| formula | space group | functional | result | measured |
|---|---|---|---|---|
| IrTbSi | No. 62 | DFT (r2SCAN) | elastic stiffness constant C44 107 GPa; elastic stiffness constant C55 84.0 GPa; elastic stiffness constant C66 90.5 GPa | - |
| UBa2O5 | No. 15 | DFT (r2SCAN) | energy above the convex hull 0.0 meV per atom; cohesive energy Ec 6.34 eV per atom; density ρ 6.73 g/cc; SOC-corrected formation energy -3.405 eV per atom | - |
| gadolinium orthovanadate | No. 125 | DFT (r2SCAN) | bulk modulus 148 GPa | GdVO4 (I41/amd): bulk modulus 114.6 GPa (powder, ultrasonic measurements) |
| UCa2SrS6 | No. 146 | r2SCAN+rVV10 | heat of formation -1.94 eV per atom | - |